At the r2SCAN+rVV10 level, Sn2SiC (R3m) shows a density of 5.796 g/cc, an average nearest-neighbor distance ⟨d$_{NN}$⟩ of 2.143 Å, an a of 3.628 Å, a cell parameter along the c axis of 20.93 Å and an average of the 3 shortest interatomic distances from the Sn site of 2.470 Å. According to DFT (PBEsol), SiIrGe (P6$_3$/mmc) has a density of 11.01 g/cc, an average nearest-neighbor distance ⟨d$_{NN}$⟩ of 2.575 Å, an a of 4.306 Å, a cell parameter along the c axis of 5.507 Å and an average of the 3 shortest interatomic distances from the Si site of 2.486 Å. At the DFT (PBEsol) level, AlSrGe (P$\bar{6}$m2) shows a density of 4.196 g/cc, an average nearest-neighbor distance ⟨d$_{NN}$⟩ of 2.783 Å, an a of 4.287 Å, a cell parameter along the c axis of 4.656 Å and an average of the 12 shortest interatomic distances from the Sr site of 3.398 Å. In the lab, it shows a = 4.294, c = 4.72 Å (single crystal, 160 K, single-crystal X-ray diffraction). At the DFT (PBEsol) level, RuCoPdSi6 (P3m1) shows a density of 5.616 g/cc, an average nearest-neighbor distance ⟨d$_{NN}$⟩ of 2.345 Å, an a of 3.811 Å, a cell parameter along the c axis of 10.22 Å and an average of the 8 shortest interatomic distances from the Pd site of 2.494 Å. According to DFT (PBEsol), Sc2InB2N5 (R-3m) has a density of 5.354 g/cc, an average nearest-neighbor distance ⟨d$_{NN}$⟩ of 2.060 Å, an a of 2.976 Å, a cell parameter along the c axis of 35.95 Å and an average of the 6 shortest interatomic distances from the B site of 1.975 Å. According to DFT (PBE), LaYAl2O6 (I-42m) has a density of 5.858 g/cc, an average nearest-neighbor distance ⟨d$_{NN}$⟩ of 2.010 Å, an a of 5.312 Å, a cell parameter along the c axis of 7.592 Å and an average of the 4 shortest interatomic distances from the Y site of 2.349 Å. At the DFT (PBE) level, zinc-blende scandium nitride shows a density of 3.354 g/cc, an average nearest-neighbor distance ⟨d$_{NN}$⟩ of 2.116 Å, an a of 4.888 Å and an average of the 4 shortest interatomic distances from the Sc site of 2.116 Å. In the lab, ScN (B1, Fm-3m) shows a density of 4.21 g/cm³. At the DFT (PBE) level, Al3P2As (I-4m2) shows a density of 2.776 g/cc, an average nearest-neighbor distance ⟨d$_{NN}$⟩ of 2.406 Å, an a of 3.948 Å, a cell parameter along the c axis of 16.72 Å and an average of the 4 shortest interatomic distances from the Al site of 2.417 Å.